Calculated properties

cubic Rb2TaNbO6 (Fm-3m, cubic) was studied in PET-OMAD-S (machine-learned potential), where its atomic volume equals 13.0 Å3/atom. hexagonal ThNiPb (P-62m, hexagonal) was studied in r2SCAN+rVV10, where its density of states within about 0.2 eV of the Fermi energy equals 0.615 states/eV per atom. Within vdW-DF-C09, monoclinic HfSi5N8 (Pm, monoclinic) (remark: doubtful: it includes the strain energy of another functional's geometry) is found to have a formation energy of -1.34 eV atom⁻¹. Within PET-OMat-S+D3(BJ) (machine-learned potential), rhombohedral Zr3Ge3N8 (R3, rhombohedral) is found to have a bulk modulus of 58 GPa. Within DFT (PBE), Al2PAs (P-4m2) (+2.4% biaxial strain in the (001) plane) is found to have an atomic volume of 22.7 Å3/atom. Within DFT (PBE), CrMnAs2 (Pmc21) is found to have a highest spin moment of any atom of 1.933 μB. A sheet of ZrVSb2Cl2 was studied in revPBE, where its calculated band-gap energy equals 0.00 eV. rhombohedral ZnTlGaO4 (R3m, rhombohedral) (at 4.5 GPa) was studied in DFT (PBEsol), where its average electron effective mass equals 0.14 m_e. Within WC, A-type Y2O3 (P-3m1) is found to have a calculated band-gap energy of 4.14 eV. In the lab, Y2O3 (Ia-3) shows a band gap of 5.6 eV (approximate value). Within DFT (PBEsol), tetragonal Ti2RuCu (P4mm, tetragonal) is found to have a crystal density of 7.688 g/cm^3, an average nearest-neighbor distance ⟨dNN⟩ of 2.563 Å, a length of lattice vector a of 3.138 Å, a c of 5.712 Å and a mean bond length between the Ru site and its 14 nearest neighbours of 2.797 Å. cubic Ca3SbN (Pm-3m, cubic) (uniaxial strain ∥ [110]: +2%, transverse dimensions constant) was studied in DFT (PBE), where its E_strain equals 3.487 meV/atom and its uniaxial stress σ (positive in tension) equals 2.346 GPa. hexagonal BaVSe3 (P6_3/mmc, hexagonal) (treated as non-magnetic) was studied in DFT (PBEsol), where its density of states within about 0.2 eV of the Fermi energy equals 1.072 states/eV per atom and its relative energy vs. FM start equals 68.99 meV per V atom. Co3Ni5B4 (Amm2) (at 6 GPa) was studied in DFT (PBE), where its maximum first-shell Ni–neighbour separation r_max equals 2.688 Å and its (V − V0)/V0 equals -2.205 %. Within PET-OMAD-S (machine-learned potential), zinc-blende GaN (F-43m, cubic) is found to have an atomic volume of 11.4 Å3/atom. In experiments on GaN (P63mc), the volume is 11.52 Å³/atom (diffraction). CsCl-type LuAu ((001)-plane biaxial strain: +2%) was studied in LAK (remark: doubtful: the k-mesh, or the interpolation on it, may be too coarse), where its density of states within about 0.2 eV of the Fermi energy equals 0.472 states/eV per atom. cubic Al3BN4 (P-43m, cubic) ((001)-plane biaxial strain: +3.6%) was studied in DFT (r2SCAN), where its atomic volume equals 9.6 Å3/atom. Within DFT (PBEsol), tetragonal KCuTiN2 (P-4m2, tetragonal) ((001)-plane biaxial strain: -0.5%) is found to have an atomic volume of 15.4 Å3/atom. Within MS2, tetragonal PbGeTi2O6 (I4mm, tetragonal) ((001)-plane biaxial strain: -3%) is found to have a harmonic average of the effective mass of holes over crystal directions of 0.849 m_e. Within DFT (PBE), rhombohedral GeTe is found to have a calculated band-gap energy of 0.57 eV. As measured, it has an optical gap of 0.8 eV (crystalline, approximate absorption edge, probably Burstein-shifted above the true gap). Within hybrid DFT (HSE06), a two-dimensional crystal of GeP (both in-plane lattice constants changed by +2.25%) is found to have a calculated band-gap energy of 2.32 eV. Within MACE-MPA-0 (machine-learned potential), rhombohedral Bi2FeAlO6 (R3, rhombohedral) (remark: not the ground state) is found to have a second-order elastic constant C44 of 41.16 GPa, an isotropic Poisson ratio (VRH) of 0.300, a polycrystalline longitudinal sound velocity of 4.592 km/s, a shear sound speed (polycrystalline) of 2.456 km/s and a θD from the mean sound velocity of 353.3 K. Within SevenNet-l3i5 (machine-learned potential), trigonal TiCoAl2 (P3m1, trigonal) (remark: doubtful: it relaxed to a cell whose proportions differ from the given one's by over 8%) is found to have an atomic volume of 14.9 Å3/atom. hcp Pt (P6_3/mmc, hexagonal) was studied in DFT (LDA) (remark: doubtful), where its density of states within about 0.2 eV of the Fermi energy equals 1.867 states/eV per atom. Within GFN1-xTB (tight binding), Cu (Cmcm) is found to have an energy difference ΔE with respect to the P63/mmc phase of 42.89 meV/atom.